According to PET-MAD-S 1.6 (machine-learned potential), WTiO4 [Cmmm] (+1% uniaxial strain along [001]) has a volume of 10.8 Å³/atom. At the GFN1-xTB (tight binding) level, Ga$_{5}$Al$_{2}$NAs$_{6}$ [No. 8] (remark: doubtful) shows a volume of 21.7 Å³/atom. At the MACE-MPA-0 (machine-learned potential) level, Co$_{7}$GeSi [No. 156] shows a volume of 11.1 Å³/atom. According to GGA-PBEsol, pyrochlore Cd$_{2}$Os$_{2}$O$_{7}$ (under uniaxial strain of -3% in the [111] direction) has a volume of 11.9 Å³/atom. At the r2SCAN+rVV10 level, ordered MoS$_{0.5}$Se$_{0.5}$Te [No. 156] shows a volume of 22.3 Å³/atom. At the GGA-PBEsol level, ordered Mg$_{2}$Ge$_{0.5}$Si$_{0.5}$O$_{4}$ [No. 156] ((10$\bar{1}$0) in-plane biaxial strain of +2.25%) shows a volume of 11.0 Å³/atom. At the GGA-PBEsol level, MoTi$_{7}$N$_{8}$ [No. 10] shows a volume of 9.4 Å³/atom. At the PET-MAD-S 1.6 (machine-learned potential) level, Cu$_{3}$In [No. 164] shows a volume of 14.6 Å³/atom. According to vdW-DF2, Ag3SI [R3] has a volume of 26.5 Å³/atom. In experiments on it, the volume is 23.27 Å³/atom (diffraction). According to SevenNet-0 (machine-learned potential), Si2GeO6 [C2] (+1.2% biaxial strain in the (001) plane) has a volume of 14.0 Å³/atom. According to LDA, PtIrNi$_{2}$Si$_{2}$ [No. 156] has a volume of 12.7 Å³/atom. At the PBE+D3(BJ) level, ordered CuIn$_{0.5}$Ga$_{0.5}$S$_{2}$ [No. 82] shows a volume of 19.9 Å³/atom. At the MACE-MPA-0 (machine-learned potential) level, InAlPBi [No. 160] shows a volume of 29.5 Å³/atom. At the GGA-PBE level, BC$_{2}$P [No. 17] (under uniaxial strain of -2.4% in the [100] direction) shows a volume of 8.2 Å³/atom. According to PBEsol+D3(BJ), LiAsF6 [R-3] has a volume of 11.1 Å³/atom. At the GGA-PBE level, SnSi2Ge3 [P3m1] shows a volume of 24.7 Å³/atom. According to GGA-PBEsol, PdAuPb$_{4}$Sb$_{4}$ [No. 21] has a volume of 26.4 Å³/atom. At the PET-OMat-S (machine-learned potential) level, brookite TiO$_{2}$ ((001) in-plane biaxial strain of -4.5%) shows a volume of 10.5 Å³/atom. When unstrained TiO2 (Pbca) is measured, the volume is 10.72 Å³/atom (diffraction). According to CHGNet 0.3.0 (machine-learned potential), GeSc$_{2}$Se$_{2}$Te$_{2}$ [No. 44] (under uniaxial strain of -3% in the [001] direction) has a volume of 26.5 Å³/atom. According to GFN1-xTB (tight binding), W2Mo2S5Se3 [P3m1] (+3.6% biaxial strain in the (0001) plane) (remark: doubtful: it relaxed to a cell whose proportions differ from the given one's by over 8%) has a volume of 19.1 Å³/atom. According to PET-MAD-S 1.6 (machine-learned potential), gray Se has a volume of 31.2 Å³/atom. Experimentally, Se (P3121) has a volume of 27.10 Å³/atom (diffraction). According to r²SCAN, NbP [No. 109] has a volume of 16.0 Å³/atom. At the GGA-PBEsol level, AgZn$_{2}$InS$_{4}$ [No. 121] shows a volume of 21.4 Å³/atom. According to LDA, RuCo [R-3m] (remark: doubtful) has a volume of 11.5 Å³/atom. At the GFN1-xTB (tight binding) level, SnSi$_{3}$CGe$_{3}$ [No. 25] shows a volume of 20.5 Å³/atom. According to GGA-PBE, Sr3V7B2 [P63/mmc] has a volume of 18.5 Å³/atom. According to GGA-PBEsol, TaS [No. 187] has a volume of 15.0 Å³/atom. At the GGA-PBEsol level, CoNi$_{4}$Si$_{10}$ [No. 87] (at 2.5 GPa) shows a volume of 12.7 Å³/atom. According to MACE-MPA-0 (machine-learned potential), ordered YSc$_{0.5}$Ga$_{0.5}$N$_{2}$ [No. 160] has a volume of 12.6 Å³/atom. At the SevenNet-0 (machine-learned potential) level, Ni [No. 225] (at 6 GPa) shows a volume of 10.5 Å³/atom. As measured, Ni (Fm-3m) at ambient pressure has a volume of 10.94 Å³/atom (diffraction). According to GGA-PBE, Ti2CS [P63/mmc] has a volume of 12.5 Å³/atom. In experiments on it, the volume is 12.49 Å³/atom (diffraction). At the GGA-PBE level, ordered Ta$_{0.5}$Nb$_{0.5}$VO$_{5}$ [No. 6] shows a volume of 16.1 Å³/atom.